triclinic Cu$_7$V$_6$O$_{19}$ [P$\bar{1}$, No. 2] was studied in r2SCAN+U, where its highest vibration at Γ, without the longitudinal shift equals 890 cm⁻¹, its share of the strongest infrared line in the strength of all equals 16 %, its strength of the strongest infrared line equals 4806 km/mol per formula unit, its strength per volume of all the infrared lines equals 89.10 km/mol per Å³ and its frequency of the strongest infrared line equals 703 cm⁻¹.

monoclinic MgSbF$_5$ [P2$_1$/c, No. 14] was studied in r2SCAN+rVV10, where its highest vibration at Γ, without the longitudinal shift equals 596 cm⁻¹, its strongest Raman line between 120 and 400 cm⁻¹ equals 239 cm⁻¹, its scattering efficiency of the strongest Raman line between 120 and 400 cm⁻¹ equals 45.3 10⁻⁹ per cm and steradian, its share of the strongest Raman line between 120 and 400 cm⁻¹ in the spectrum's area equals 28 % and its scattering efficiency of all the Raman lines between 120 and 400 cm⁻¹, longitudinal ones aside equals 91.8 10⁻⁹ per cm and steradian.

inverse spinel nickel ferrite [Imma, No. 74] was studied in r2SCAN+U, where its highest vibration at Γ, without the longitudinal shift equals 701 cm⁻¹, its share of the strongest infrared line in the strength of all equals 17 %, its strength of the strongest infrared line equals 920 km/mol per formula unit, its strength per volume of all the infrared lines equals 75.67 km/mol per Å³ and its frequency of the strongest infrared line equals 543 cm⁻¹. Experiment gives NiFe2O4 (alloy, Fd-3m) a highest zone-centre phonon of 705 cm⁻¹ (295 K, polarized Raman).

P4ON6 [Pnnm] was studied in r²SCAN, where its highest vibration at Γ, without the longitudinal shift equals 1440 cm⁻¹, its scattering efficiency of the strongest Raman line between 700 and 1400 cm⁻¹ equals 9.8 10⁻⁹ per cm and steradian, its share of the strongest Raman line between 700 and 1400 cm⁻¹ in the spectrum's area equals 4 % and its scattering efficiency of all the Raman lines between 700 and 1400 cm⁻¹, longitudinal ones aside equals 42.9 10⁻⁹ per cm and steradian.

cubic AgAlCr$_4$Se$_8$ [F$\bar{4}$3m, No. 216] was studied in r²SCAN, where its highest vibration at Γ, without the longitudinal shift equals 321 cm⁻¹, its share of the strongest infrared line in the strength of all equals 45 %, its strength of the strongest infrared line equals 1219 km/mol per formula unit, its strength per volume of all the infrared lines equals 9.09 km/mol per Å³ and its frequency of the strongest infrared line equals 321 cm⁻¹.

cubic MnCr$_2$Se$_2$S$_2$ [F$\bar{4}$3m, No. 216] was studied in r²SCAN, where its highest vibration at Γ, without the longitudinal shift equals 346 cm⁻¹, its share of the strongest infrared line in the strength of all equals 65 %, its strength of the strongest infrared line equals 1113 km/mol per formula unit, its strength per volume of all the infrared lines equals 12.34 km/mol per Å³ and its frequency of the strongest infrared line equals 293 cm⁻¹.

Within r²SCAN, monoclinic Y$_3$Pt$_4$Ge$_6$ [P2$_1$/m, No. 11] is found to have a highest vibration at Γ, without the longitudinal shift of 254 cm⁻¹, a lowest optical vibration of 33 cm⁻¹ and a frequency of Y in step with its own copies of 122.1 cm⁻¹.

Within r2SCAN+U, BaSr2Y2Cu2PtO10 [Cm] is found to have a highest vibration at Γ, without the longitudinal shift of 652 cm⁻¹, a share of the strongest infrared line in the strength of all of 12 %, a strength of the strongest infrared line of 1379 km/mol per formula unit and a strength per volume of all the infrared lines of 44.53 km/mol per Å³.

Within r²SCAN, orthorhombic Dy$_3$GaO$_6$ [Cmc2$_1$, No. 36] is found to have a highest vibration at Γ, without the longitudinal shift of 677 cm⁻¹, a scattering efficiency of the strongest Raman line between 700 and 1400 cm⁻¹ of 0.0 10⁻⁹ per cm and steradian and a scattering efficiency of all the Raman lines between 700 and 1400 cm⁻¹, longitudinal ones aside of 0.0 10⁻⁹ per cm and steradian.

La2CuO4 [Cmce] was studied in r2SCAN+U, where its highest vibration at Γ, without the longitudinal shift equals 680 cm⁻¹, its share of the strongest infrared line in the strength of all equals 34 %, its strength of the strongest infrared line equals 2009 km/mol per formula unit, its strength per volume of all the infrared lines equals 61.38 km/mol per Å³ and its frequency of the strongest infrared line equals 216 cm⁻¹. When it is measured, the highest zone-centre phonon is 684 cm⁻¹ (10 K, infrared reflectance with Kramers-Kronig analysis).

Within r2SCAN+rVV10, beta-arsenic telluride [R$\bar{3}$m, No. 166] is found to have a highest vibration at Γ, without the longitudinal shift of 206 cm⁻¹. In the lab, it shows a highest zone-centre phonon of 198.3 cm⁻¹ (powder, 295 K, Raman scattering).

tetragonal Ca$_2$Cu$_3$Si$_5$ [P$\bar{4}$m2, No. 115] was studied in r²SCAN, where its highest vibration at Γ, without the longitudinal shift equals 425 cm⁻¹ and its lowest optical vibration equals -78 cm⁻¹.

trigonal Rb$_2$IrN$_2$ [P$\bar{3}$m1, No. 164] was studied in r²SCAN, where its highest vibration at Γ, without the longitudinal shift equals 1677 cm⁻¹, its lowest optical vibration equals 40 cm⁻¹ and its root-mean-square frequency of the vibrations equals 501 cm⁻¹.

Na2S [Pnma] was studied in rev-vdW-DF2, where its highest vibration at Γ, without the longitudinal shift equals 254 cm⁻¹.

2H-silicon carbide [P6$_3$mc, No. 186] was studied in r2SCAN+rVV10, where its highest vibration at Γ, without the longitudinal shift equals 848 cm⁻¹, its strongest Raman line between 700 and 1400 cm⁻¹ equals 776 cm⁻¹, its scattering efficiency of the strongest Raman line between 700 and 1400 cm⁻¹ equals 73.0 10⁻⁹ per cm and steradian, its share of the strongest Raman line between 700 and 1400 cm⁻¹ in the spectrum's area equals 49 % and its scattering efficiency of all the Raman lines between 700 and 1400 cm⁻¹, longitudinal ones aside equals 146.2 10⁻⁹ per cm and steradian. In the lab, SiC (3-layer polytype, F-43m) shows a highest zone-centre phonon of 795 cm⁻¹ (Raman).

cubic rubidium perchlorate [F$\bar{4}$3m, No. 216] was studied in r²SCAN, where its highest vibration at Γ, without the longitudinal shift equals 1103 cm⁻¹.